Calculated properties

Task: estimate the r2SCAN meta-GGA result for KInTe2 [I4/mcm, No. 140].
Answer: density 4.822 g/cc, mean nearest-neighbour (NN) spacing 3.049 Å, a-axis lattice constant 8.732 Å, cell length c 7.391 Å and average bond length from In to its 4 closest atoms 2.834 Å
In experiments on KInTe2 (I4/mcm), a = 8.598, c = 7.312 Å (296 K, diffraction).

Task: estimate the DFT-LDA result for the (10-11) surface of NiCu8Ga6 [R-3] (11.0 Å film) (remark: doubtful: it includes the strain energy of another functional's geometry).
Answer: γ_surf 1.39 J m⁻²

Q: What does r2SCAN+rVV10 give for TaGaOCl4 [C2, No. 5]?
A: The E_f is -1.72 eV atom⁻¹.

Task: estimate the HSE12 result for a gallium-on-antimony substitution (Ga_{Sb}) in famatinite-type Cu3SbSe4 (1 of 4 replaced).
Answer: electronic DOS in a window of about ±0.4 eV centered on the Fermi energy 0.239 states/eV per atom

Q: What does GGA-PBEsol give for a cobalt-on-palladium substitution (Co_{Pd}) (site 4 of 5) in NbFePd14 [P4/mmm, No. 123] (1 of 28 replaced)?
A: The electronic DOS in a window of about ±0.4 eV centered on the Fermi energy is 1.003 states/eV per atom, the spin polarization P close to the Fermi level is -14.13 %, the net spin magnetic moment per cell is 10.63 μB and the largest on-site spin moment is 3.251 μB.

Q: What does GGA-PBEsol give for a vanadium-on-niobium substitution (site 2 of 2) in alpha-niobium subcarbide [Pnma, No. 62] (1 of 16 replaced)?
A: The ΔE_sub is 0.34 eV.

Q: What does GGA-PBEsol give for a carbon-on-boron substitution (C_{B}) (3-fold site) in Nb3B4 [C2/m, No. 12] (1 of 20 replaced)?
A: The electronic DOS in a window of about ±0.4 eV centered on the Fermi energy is 0.311 states/eV per atom.

Task: estimate the r2SCAN+D3(BJ)-ATM result for a 2D form of MoVS3Se [Pm, No. 6] (1-layer).
Answer: E_f -0.91 eV atom⁻¹